When NbRhCoGa (F-43m) is calculated with DFT-HSE06 (remark: doubtful), the calculated band gap is 0.31 eV.
We ran HSE12s on FeNiPt2 (C2/m, No. 12) (remark: doubtful: the cell isn't fully relaxed) and found that its calculated band gap is 0.00 eV.
When a BeLiN(001) slab (P21/c, No. 14) (7.1 Å film) is calculated with DFT-HSE06, the calculated band gap is 2.35 eV.
When KMnCl3 (P4/mbm) is calculated with HSE06+SOC (remark: not the ground state), the calculated band gap is 3.93 eV.
When CdZn2STeSe (Cm) is calculated with DFT-HSE06, the calculated band gap is 1.81 eV.
We ran HISS on a 2D sheet of diindium pentatelluride (C2/m, No. 12) (3 layers) and found that its calculated band gap is 1.55 eV.
When cubic vanadium(III) nitride is calculated with HSEsol, the calculated band gap is 0.00 eV. In experiments on it, the band gap is 0 eV (NaCl type, a metal, no gap).
When O11Ta2W2 (R-3m, No. 166) is calculated with HISS, the calculated band gap is 5.09 eV.
We ran vdW-DF3-opt2 on Cu4La3Ru2 (C2/m, No. 12) and found that its calculated band gap is 0.00 eV.
We ran DFT-HSE06 on a Pt3Ti(100) slab (I4/mmm, No. 139) (5.8 Å film) and found that its calculated band gap is 0.00 eV.
We ran optB88-vdW on a SrTl3(111) slab (Pm-3m, No. 221) (14.1 Å film) and found that its calculated band gap is 0.00 eV.
When a Cs2Se4Sn2Sr(010) slab (C2/m, No. 12) (8.5 Å film) is calculated with r2SCAN+D3(BJ)-ATM (remark: doubtful: the cells may differ in a second way, such as a distortion that only some of them made, so their differences needn't come from the stated change), the calculated band gap is 1.63 eV.
When Ti8ZnSb2 (C2/m) is calculated with DFT-HSE06, the calculated band gap is 0.00 eV.
We ran DFT-r2SCAN on CoO4V (C2/m, No. 12) and found that its calculated band gap is 1.30 eV.
We ran DFT-HSE06 on YbCu2Si2 (I4/mmm) and found that its calculated band gap is 0.00 eV. Measurements on it find a band gap of 0 eV (ThCr2Si2 type, a metal, no gap).
When a La2Sb(100) slab (Pnma, No. 62) (10.3 Å film) is calculated with DFT-HSE06, the calculated band gap is 0.00 eV. Experiment gives bulk La2Sb (I4/mmm) a band gap of 0 eV (a metal, no gap).
When a (110) thin film of Ge4Pd2Sr3 (about 8 Å thick (on the ordered crystal's own axes)) is calculated with DFT-HSE06, the calculated band gap is 0.00 eV.
When GaNiPtRh (F-43m, No. 216) is calculated with DFT-r2SCAN, the calculated band gap is 0.00 eV.
We ran DFT-HSE06 on a sheet of LiSnBr3 (Cmc21) (1 layer) and found that its calculated band gap is 3.59 eV.
When ordered Li2BeSn0.75Ge0.25 (P-43m, No. 215) is calculated with WC, the calculated band gap is 0.00 eV.
We ran DFT-HSE06 on the (010) surface of Ta2W4Mo (Cm) (9.0 Å film) and found that its calculated band gap is 0.00 eV.
We ran HSEsol on CuY3Zn2 (P4/mmm, No. 123) and found that its calculated band gap is 0.00 eV.
When the (010) surface of Cd2OS (Cm) (7.7 Å film) is calculated with HISS, the calculated band gap is 2.75 eV.
We ran N12 on a MnMoV2(110) slab (F-43m, No. 216) (8.3 Å film) and found that its calculated band gap is 0.00 eV.
We ran DFT-HSE06 on a TaW6(100) slab (I4/mmm, No. 139) (6.3 Å film) and found that its calculated band gap is 0.00 eV.
When ClFH4K6 (C2/m, No. 12) is calculated with DFT (LDA), the calculated band gap is 3.13 eV.
We ran DFT-r2SCAN on a Ni8Si2Zn(001) slab (Immm, No. 71) (15.8 Å film) and found that its calculated band gap is 0.00 eV.
We ran HSE12 on a 2D sheet of GaInSe3 (P21/m, No. 11) (1 layer) and found that its calculated band gap is 2.21 eV.
We ran r2SCAN+SOC on Pd5Sn (R32, No. 155) and found that its calculated band gap is 0.00 eV.
We ran HISS+SOC on ZrNbSe4 (P2/m) and found that its calculated band gap is 0.00 eV.
We ran DFT (LDA) on a 2D sheet of Hf4Se9SnTe (Cm, No. 8) (1 layer) and found that its calculated band gap is 0.00 eV.
When CeCu2In (Fm-3m) is calculated with DFT-PBEsol, the calculated band gap is 0.00 eV. In the lab, it shows a band gap of 0 eV (cubic Heusler type, a metal, no gap).